DFT-PBE gives rhombohedral Ag2 Al1 Cu2 (R3m) (uniaxial [0001] strain of +3.6%, laterally clamped) (remark: doubtful: the k-mesh, or the interpolation on it, may be too coarse) a mean density of states in a window of roughly ±0.2 eV centred on EF of 0.299 states/eV per atom.
DFT (LDA) predicts that rhombohedral Al1 In1 O6 Sc2 (R3) has a heat of formation of -3.28 eV per atom.
DFT (r2SCAN) predicts that Nb5N6 (P63/mcm) (+3% biaxial strain in the (0001) plane) has a unit cell dimension a of 5.365 Å, a cell length c of 10.22 Å, a mass density of 7.149 g cm⁻³, an average nearest-neighbor distance of 2.170 Å, a shortest N–X distance (X in the first shell) of 2.152 Å and a largest N–ligand distance in the first coordination shell of 2.223 Å. As measured, unstrained Nb5N6 (P63/mcm) has a = 5.193, c = 10.38 Å (diffraction).
PET-OMAD-S (machine-learned potential) predicts that tetragonal In1 S4 Sb1 Tl2 (P-42c) has a maximum zone-centre vibrational frequency of the computational cell of 339.7 cm⁻¹ and an energy relative to the I-42m ordering of -0.767 meV/atom.